DFT results

According to HSE06 hybrid DFT, monoclinic Cr₃S₅Tl [C2/m] has a calculated energy band gap of 1.62 eV. At the G0W0 with spin-orbit coupling level, tetragonal BeCdSe₂ [I4̄2d] shows a calculated energy band gap of 3.14 eV. At the HSE06+D3 level, Ga2Te3 [Cc] shows a calculated energy band gap of 1.30 eV. As measured, Ga2Te3 (sphalerite, F-43m) has a band gap of 1.35 eV (298 K). According to HSE06 hybrid DFT, orthorhombic Cu₃Se₂Te₂V [Cmm2] has a calculated energy band gap of 1.25 eV. According to G0W0 with spin-orbit coupling, tetragonal CdHg₃S₄ [I4̄2m] has a calculated energy band gap of 0.57 eV. According to r2SCANh, orthorhombic Mo₇O₄₈Sc₁₆Se [Fmmm] has a calculated energy band gap of 2.94 eV. According to an optimally tuned hybrid, rhombohedral BrH₂Nd [R3̄m] (remark: 4f levels left out) has a calculated energy band gap of 3.08 eV. According to HSE06+D3, tetragonal CuGaS₄Sn [I4̄] has a calculated energy band gap of 2.31 eV. According to HSE06 hybrid DFT, gadolinite (Be₂FeO₁₀Si₂Y₂) has a calculated energy band gap of 4.06 eV. According to DD-r2SCANH with spin-orbit coupling, orthorhombic CaO₆Pt₃ [Cmmm] has a calculated energy band gap of 0.80 eV. According to an optimally tuned hybrid with spin-orbit coupling, monoclinic Ba₂F₂O₂ [C2/m] has a calculated energy band gap of 6.73 eV. At the HSE06 hybrid DFT level, tetragonal Ga₂SSi [I4̄2d] shows a calculated energy band gap of 2.08 eV. At the G0W0 with spin-orbit coupling level, orthorhombic BiOS [Cmce] shows a calculated energy band gap of 0.62 eV. At the HSE06 hybrid DFT level, hexagonal Li₂O₂ [P6₃/mmc] shows a calculated energy band gap of 4.40 eV. When it is measured, the optical gap is 3.0 eV (powder, 295 K, UV/Vis diffuse reflectance). According to HSE06 hybrid DFT, monoclinic BaMn₂O₄ [P2₁/m] has a calculated energy band gap of 3.10 eV. At the HSE06 hybrid DFT level, Rb2BaNb2O7 [I4/mmm] shows a calculated energy band gap of 2.90 eV. According to DD-r2SCANH with spin-orbit coupling, cubic perovskite O₃SiSr has a calculated energy band gap of 6.29 eV. According to r2SCANh, tetragonal Cd₃Sr₅ [I4/mcm] has a calculated energy band gap of 0.00 eV. According to r2SCANh, monoclinic Cu₈In₇S₈SbSe₈ [C2] has a calculated energy band gap of 0.76 eV. At the HSE06 hybrid DFT level, orthorhombic CsSe₃TbZn [Cmcm] (remark: 4f levels left out) shows a calculated energy band gap of 2.99 eV. At the an optimally tuned hybrid with spin-orbit coupling level, Li2CdGeO4 [Pmn21] shows a calculated energy band gap of 5.38 eV. According to HSE06 hybrid DFT, HgAl2Se2 [R-3m] has a calculated energy band gap of 1.81 eV. According to HSE06 hybrid DFT, Nd2SnTe [I41/amd] (remark: 4f levels left out) has a calculated energy band gap of 0.00 eV. At the an optimally tuned hybrid with spin-orbit coupling level, tetragonal AlGaSe₄Zn [I4̄] shows a calculated energy band gap of 3.17 eV.